Simulation summary

HSE06 predicts that hexagonal diamond Sn (P63/mmc) (-0.5% biaxial strain in the (0001) plane) has a volume of 34.9 Å³ per atom. In the lab, unstrained Sn (I41/amd) shows a volume of 27.06 Å³/atom (298 K, diffraction).